Calculated properties

Ga₂STe₂ [Imm2, #44], under 6 GPa
functional: HLE17
calculated smallest direct gap: 1.854 eV

Cs2AcLaTeS3 [Pm], on the lattice of Cs2AcLaSeS3
functional: PBEsol0
calculated smallest direct gap: 3.223 eV

ordered Mg₀.₅Zn₀.₅O [P4/mmm, #123]
functional: r2SCANh
calculated smallest direct gap: 4.559 eV
experiment: Mg0.5Zn0.5O (alloy, P63mc): band gap 4.5 eV (film)

Ir2SbAsSe2 [P21], -0.75% uniaxial strain along [001]
functional: r2SCAN0
calculated smallest direct gap: 2.958 eV

ordered GaAs₀.₂₅P₀.₇₅ [I-42m, #121]
functional: B3PW91
calculated smallest direct gap: 2.547 eV

CdHg2In3Sb3Se3 [Cm]
functional: HSE06
calculated smallest direct gap: 0.210 eV

ordered SnPbS₀.₅TeSe₀.₅ [Pm, #6]
functional: DD-r2SCANH
calculated smallest direct gap: 1.252 eV

γ-InSe, under 6 GPa
functional: r2SCAN+D3(BJ)
calculated smallest direct gap: 1.107 eV
experiment: InSe (rhombohedral, R3m) at ambient pressure: smallest direct gap 1.35 eV

PbTe (lead telluride) [P6₃/mmc, #194]
functional: r²SCAN
calculated smallest direct gap: 0.480 eV
experiment: PbTe (rocksalt, Fm-3m): smallest direct gap 0.32 eV (300 K, direct)

BaCaTiSe₄ (barium calcium titanium selenide) [P4/nbm, #125]
functional: HSE06
calculated smallest direct gap: 2.891 eV

cubic perovskite CsHgF3 [Pm-3m], -3.6% biaxial strain in the (111) plane
functional: HSE06@PBE
calculated smallest direct gap: 4.978 eV

Cu₂CdSiS₂Se₂ [Fmm2, #42]
functional: evGW0@r2SCAN
calculated smallest direct gap: 1.395 eV

CdSiPBi [I2₁2₁2₁, #24]
functional: HSE06
calculated smallest direct gap: 0.353 eV

Mg2Cd3S3Se2 [R3m], -1.5% biaxial strain in the (0001) plane
functional: PBEsol
calculated smallest direct gap: 0.863 eV

ordered Si₀.₄₃₇₅Ge₀.₅₆₂₅ [P3m1, #156], uniaxial ε_[0001] = +2.4%, ε_⊥ = 0
functional: GW (G0W0@r2SCAN)
calculated smallest direct gap: 1.165 eV

HfPt₃S₈ (hafnium platinum sulfide) [P-3m1, #164], -1.5% biaxial strain parallel to (0001)
functional: GLLB-SC
calculated smallest direct gap: 1.559 eV

Na2CaSnSTe3 [Cm], +3% biaxial strain in the (100) plane, other dimensions held
functional: B3LYP
calculated smallest direct gap: 2.141 eV

ordered Rb₀.₅Na₀.₅ZnP [P4mm, #99]
functional: B3PW91
calculated smallest direct gap: 1.674 eV

ordered W₀.₅Mo₀.₅O₃ [R3m, #160], ε_[0001] = +1%, uniaxial
functional: ωB97X
calculated smallest direct gap: 8.875 eV
energy relative to the unstrained cell: 0.579 meV/atom
uniaxial stress, positive in tension: 1.470 GPa

CsAlSi [P-6m2]
functional: HSE06
calculated smallest direct gap: 1.005 eV

ordered In₀.₅Ga₀.₅Y₂N₃ [Cm, #8]
functional: vdW-DF-cx
calculated smallest direct gap: 1.057 eV

LiSr₂CuSb₂ (lithium strontium copper antimonide) [P-6m2, #187], lattice parameters set to LiSr₂CuAs₂ values
functional: TPSSh
calculated smallest direct gap: 0.840 eV

In2Ga2S3Se [P3m1], at 3 GPa
functional: optB88-vdW
calculated smallest direct gap: 0.711 eV

Sr₃Ca₃GeO₈ [C2/m, #12], +3% biaxial strain parallel to (001)
functional: r²SCAN
calculated smallest direct gap: 2.538 eV